Computed values

Task: estimate the PBEsol result for orthorhombic BaPdSe₂ (space group Cmcm) (remark: doubtful: the gap is so narrow that the bands may be crossed or inverted).
Answer: theoretical band gap 0.08 eV

Task: estimate the HSE06 result for the (110) facet of orthorhombic Ag₂F₅Zn (space group Cmcm) (t_film = 8.0 Å).
Answer: theoretical band gap 0.18 eV

Q: What does HSE06 give for orthorhombic Cd₃S₂Se (space group Fdd2)?
A: The theoretical band gap is 1.85 eV.

Task: estimate the HSE06 result for the (001) surface of ScAgTe2 (space group P-421m) (9.1 Å film).
Answer: theoretical band gap 1.97 eV

Task: estimate the HSEsol result for a sheet of monoclinic Mo₂NbS₁₀W₂ (space group Cm) (1L).
Answer: theoretical band gap 0.00 eV

Q: What does r²SCAN+D3(BJ)-ATM+SOC give for tetragonal AlCuNSr (space group P4/nmm)?
A: The theoretical band gap is 0.00 eV.

Task: estimate the DD-RSH-CAM result for CsRb2Au3Sb2 (space group R-3m).
Answer: theoretical band gap 1.86 eV

Task: estimate the PBEsol result for a (100) film of AgAl₂Cu₄ (≈8-Å-thick layer with the outermost Ag substituted by Rh, indices in the ordered crystal's lattice basis).
Answer: theoretical band gap 0.00 eV

Q: What does HSE06 give for the (110) surface of Ta4WCr (space group P4/mmm) (4.5 Å film)?
A: The theoretical band gap is 0.00 eV.

Task: estimate the PBEsol result for the (100) facet of monoclinic AlAu₂Ca₂ (space group C2/c) (t_film = 9.8 Å).
Answer: theoretical band gap 0.00 eV

Q: What does PBEsol+DMFT give for the (110) facet of Heusler Co₂FeGa (t_film = 4.0 Å)?
A: The theoretical band gap is 0.00 eV.
In the lab, bulk Co2FeGa (Fm-3m) shows a band gap of 0 eV (metallic, no gap).

Task: estimate the LDA result for a (001) film of Al₂LaRh (around 11 Å in thickness, indices relative to the ordered structure's axes).
Answer: theoretical band gap 0.00 eV

Q: What does HSE03 give for the (110) facet of tetragonal Cr₄FeNb₅ (space group P4/mmm) (t_film = 8.6 Å)?
A: The theoretical band gap is 0.00 eV.

Task: estimate the HISS result for the (100) facet of tetragonal LaMgRhSi₂ (space group I4̄m2) (t_film = 6.2 Å).
Answer: theoretical band gap 0.00 eV

Task: estimate the HSE06 result for the (112̄0) facet of rhombohedral Fe₃Ga₂ (space group R3̄m) (t_film = 8.1 Å).
Answer: theoretical band gap 0.00 eV

Task: estimate the PBEsol result for the (100) facet of orthorhombic Cu₂S₃Si (space group Cmc2₁) (t_film = 5.4 Å).
Answer: theoretical band gap 1.32 eV
Experiment gives bulk Cu2S3Si (Cc) a band gap of 2.56 eV (powder).

Task: estimate the vdW-DF3-opt1 result for the (100) facet of monoclinic BaFS (space group C2/m) (t_film = 5.9 Å).
Answer: theoretical band gap 1.90 eV
As measured, bulk BaFS (C2/m) has a band gap of 2.7 eV (optical reflectance).

Task: estimate the HSE06 result for the (100) surface of CaCo2P2 (space group P4/nmm) (15.4 Å film).
Answer: theoretical band gap 0.00 eV

Task: estimate the HSE06 result for trigonal LaMgNi₂P₂ (space group P3̄m1).
Answer: theoretical band gap 0.00 eV

Task: estimate the HSE06 result for orthorhombic Cs₂PdTe₂ (space group Immm).
Answer: theoretical band gap 1.30 eV

Q: What does HSE06+D3 give for a sheet of monoclinic Se₂Te (space group C2/m) (1L)?
A: The theoretical band gap is 2.06 eV.

Q: What does HSE06 give for Mg5CdS6 (space group C2/m)?
A: The theoretical band gap is 3.07 eV.

Task: estimate the OFR2 result for tetragonal NNbO (space group I4₁md).
Answer: theoretical band gap 1.12 eV
Experimentally, NNbO (P21/c) has an optical gap of 2.1 eV (at an unstated temperature, on a film).

Task: estimate the HSE06 result for a (110) film of F₆K₂NaZn (thickness ~9 Å, Cl replacing the outermost F atoms).
Answer: theoretical band gap 0.00 eV